| Compound | Symmetry | System | Theory | Result | measured |
|---|---|---|---|---|---|
| YGaAl$_2$O$_6$ | R32, #155 | - | GGA-PBE | crystallographic density D$_x$ 5.120 g/cm^3; mean nearest-neighbour (NN) spacing 1.916 Å; unit cell dimension a 5.162 Å; c lattice constant 13.01 Å; mean distance between the gallium site and the 3 closest atoms 1.924 Å | - |
| TaVS$_5$ | Pm, #6 | at 9 GPa | DFT-LDA | crystallographic density D$_x$ 5.883 g/cm^3; mean nearest-neighbour (NN) spacing 2.245 Å; average distance from the S site to its first coordination shell 2.331 Å | - |
| TaNbSb2 | Cm | - | r2SCAN meta-GGA | crystallographic density D$_x$ 10.13 g/cm^3; mean nearest-neighbour (NN) spacing 2.791 Å; unit cell dimension a 12.79 Å; b 3.716 Å; c lattice constant 7.454 Å; conventional unit cell angle β 106.9 degrees | - |
| Y4IrCuZn2 | R-3m | - | r2SCAN meta-GGA | crystallographic density D$_x$ 7.217 g/cm^3; mean nearest-neighbour (NN) spacing 2.993 Å; unit cell dimension a 4.939 Å; c lattice constant 24.25 Å; average distance from the Y site to its first coordination shell 3.146 Å | - |
| GeSiO$_3$ | Pm$\bar{3}$m, #221 | - | GGA-PBEsol | crystallographic density D$_x$ 5.401 g/cm^3; mean nearest-neighbour (NN) spacing 1.936 Å; unit cell dimension a 3.576 Å; mean distance between the silicon site and the 6 closest atoms 1.788 Å | - |
| SrP$_2$ | I4/mmm, #139 | - | GGA-PBE | crystallographic density D$_x$ 3.254 g/cm^3; mean nearest-neighbour (NN) spacing 2.386 Å; unit cell dimension a 4.333 Å; c lattice constant 8.130 Å; average distance from the P site to its first coordination shell 2.063 Å | - |
| ordered In$_{0.25}$Sc$_{0.5}$Al$_{0.25}$N | I$\bar{4}$m2, #119 | - | GGA-PBE | crystallographic density D$_x$ 5.310 g/cm^3; mean nearest-neighbour (NN) spacing 2.145 Å; unit cell dimension a 4.521 Å; c lattice constant 8.805 Å; mean distance between the aluminum site and the 6 closest atoms 2.197 Å | - |
| Co2GeSi | Pmn21 | - | GGA-PBEsol | crystallographic density D$_x$ 7.586 g/cm^3; mean nearest-neighbour (NN) spacing 2.285 Å; unit cell dimension a 2.961 Å; b 5.395 Å; c lattice constant 5.990 Å; mean distance between the cobalt site and the 10 closest atoms 2.516 Å | - |
| hexagonal trisodium bismuthide | P6$_3$/mmc, #194 | - | GGA-PBEsol | crystallographic density D$_x$ 3.776 g/cm^3; mean nearest-neighbour (NN) spacing 3.164 Å; unit cell dimension a 5.414 Å; c lattice constant 9.630 Å; mean distance between the bismuth site and the 11 closest atoms 3.353 Å | density 3.7 g/cm³ (X-ray density), a = 5.448 Å (X-ray diffraction) |
| AlTaO$_4$ (aluminium tantalate) | P2/c, #13 | - | GGA-PBEsol | crystallographic density D$_x$ 7.477 g/cm^3; mean nearest-neighbour (NN) spacing 1.901 Å; unit cell dimension a 4.529 Å; b 5.457 Å; c lattice constant 4.888 Å; conventional unit cell angle β 91.40 degrees | AlTaO4 (alumotantite, Pbcn): density 7.47 g/cm³ |
| CoNiAl | F$\bar{4}$3m, #216 | - | GGA-PBEsol | crystallographic density D$_x$ 6.018 g/cm^3; mean nearest-neighbour (NN) spacing 2.349 Å; unit cell dimension a 5.424 Å; mean distance between the nickel site and the 8 closest atoms 2.349 Å | - |
| ordered PbS$_{0.25}$Se$_{0.5}$Te$_{0.25}$ | Pm, #6 | - | rev-vdW-DF2 | crystallographic density D$_x$ 7.835 g/cm^3; mean nearest-neighbour (NN) spacing 2.972 Å; unit cell dimension a 4.415 Å; b 4.386 Å; c lattice constant 12.55 Å; conventional unit cell angle β 90.36 degrees | - |
| Ba$_2$SrZr$_3$O$_9$ | P$\bar{3}$m1, #164 | - | GGA-PBE | crystallographic density D$_x$ 5.761 g/cm^3; mean nearest-neighbour (NN) spacing 2.279 Å; unit cell dimension a 5.964 Å; c lattice constant 7.299 Å; mean distance between the zirconium site and the 3 closest atoms 2.107 Å | - |
| ordered Sc$_{0.375}$In$_{0.25}$Al$_{0.375}$N | C2/m, #12 | 67% unlike-species pairs, C2/m ordering | GGA-PBEsol | crystallographic density D$_x$ 5.465 g/cm^3; mean nearest-neighbour (NN) spacing 2.099 Å; unit cell dimension a 9.807 Å; b 4.448 Å; c lattice constant 8.654 Å; conventional unit cell angle β 116.2 degrees | - |
| HfSiO$_4$ (hafnium orthosilicate) | F$\bar{4}$3m, #216 | (001) in-plane biaxial strain of -2.25% | GGA-PBE | crystallographic density D$_x$ 3.246 g/cm^3; mean nearest-neighbour (NN) spacing 1.679 Å; smallest first-neighbour distance of hafnium 1.930 Å; longest center-to-vertex distance in the Hf coordination polyhedron 1.930 Å; (001) out-of-plane strain 3.405 % | unstrained HfSiO4 (zircon type (hafnon), I41/amd): density 6.97 g/cm³ (synthetic) |
| VReS2Te2 | P-6m2 | - | PBE+D3(BJ) | crystallographic density D$_x$ 8.197 g/cm^3; mean nearest-neighbour (NN) spacing 2.536 Å; unit cell dimension a 3.259 Å; c lattice constant 12.25 Å; mean distance between the vanadium site and the 6 closest atoms 2.363 Å | - |